First-principles data

In the lab, unstrained CaMoO4 (I41/a) shows a highest zone-centre phonon of 879 cm⁻¹ (spontaneous Raman). Calculations on scheelite-type CaMoO4 (space group I41/a) (+0.5% biaxial strain in the (110) plane) with HSE06 (remark: without LO-TO splitting) yield an ω_max(Γ) of 926 1/cm.
With r2SCAN, we obtain for Ruddlesden-Popper Ba2SnO4 (space group I4/mmm) (+1.5% uniaxial strain along [100]) an E_strained − E_unstrained of 1.656 meV/atom and an axial stress under uniaxial loading (tensile positive) of 2.342 GPa.
Calculations on CdZn₂S₃ (space group Cc) with r2SCAN yield a shortest Zn–neighbor distance in the first coordination shell of 2.326 angstrom and a longest Zn–X distance (X = first-shell neighbor) of 2.357 angstrom.
In the lab, SrMg2Sb2 (P-3m1) shows a volume of 29.96 Å³/atom (diffraction). With HSE06, we obtain for SrMg2Sb2 (space group I4/mmm) an atomic volume of 29.3 Å³ per atom.
With r2SCAN+rVV10, we obtain for BS (space group P-3m1) an atomic volume of 13.9 Å³ per atom.
Calculations on LaAu₄In (space group F4̄3m) with PBEsol yield an atomic volume of 20.6 Å³ per atom.
In the lab, ZrO2 (Fm-3m) shows a volume of 10.99 Å³/atom (diffraction). Calculations on cubic ZrO2 (space group Fm-3m) with PBEsol yield an atomic volume of 10.8 Å³ per atom.
Calculations on NbTi₅C₆ (space group P3̄m1) (ε = +3% along [0001], all other strain components zero) with GFN1-xTB (tight binding) (remark: without LO-TO splitting) yield an ω_max(Γ) of 601 1/cm.
With SevenNet-l3i5 (machine-learned potential), we obtain for K2TiTaO6 (space group Fm-3m) an atomic volume of 12.8 Å³ per atom.
Calculations on Mg₂OS (space group Pmmn) with AK13 yield a theoretical bandgap energy of 4.95 eV.
With WC, we obtain for ScTaAu₈ (space group P4/m) an atomic volume of 17.1 Å³ per atom.
With HSE06+D3, we obtain for Bi₄Sb₂Se₃ (space group P3̄m1) (constrained to the Bi₄As₂Se₃ lattice) a theoretical lowest direct bandgap of 0.817 eV.
Calculations on Ca₂MgS₃ (space group P3̄m1) with evGW0@PBEsol yield a theoretical lowest direct bandgap of 5.209 eV.
With r2SCAN, we obtain for BaTiP₂S₈ (space group P3̄) (+3% biaxial strain parallel to (0001)) a lowest q = 0 optical phonon frequency ν_opt (minus sign if imaginary) of 46.44 1/cm.
With TPSS, we obtain for Cs₂AsCl₅ (space group I4mm) an atomic volume of 37.9 Å³ per atom.
Calculations on Al₂AsSb (space group P4̄m2) with LDA yield a lowest q = 0 optical phonon frequency ν_opt (minus sign if imaginary) of 76.25 1/cm.
With HSE06, we obtain for CsZnInBr₂Cl₄ (space group C2) a theoretical lowest direct bandgap of 4.656 eV.
With PBEsol, we obtain for RbLi2Sb (space group R-3m) (remark: without LO-TO splitting) an ω_max(Γ) of 387 1/cm.
With AM05, we obtain for PdNiGe (space group P4/nmm) an E_form of -0.52 eV atom⁻¹.
With r2SCAN, we obtain for Fr₂RbK₃H₆ (space group Cm) an atomic volume of 27.1 Å³ per atom.
With PBEsol, we obtain for Hg₃Zn₂Se₂Te₃ (space group Imm2) (remark: without LO-TO splitting) an ω_max(Γ) of 190 1/cm.
With r2SCAN, we obtain for HfW2TiSi4 (space group Pm) an atomic volume of 15.0 Å³ per atom.
With TASK, we obtain for Cu₂SiS₂Te (space group Imm2) (pressurized to 12 GPa) a theoretical lowest direct bandgap of 1.504 eV.
Calculations on LaAuGa₆ (space group P4/mmm) with r2SCAN (remark: without LO-TO splitting) yield an ω_max(Γ) of 251 1/cm.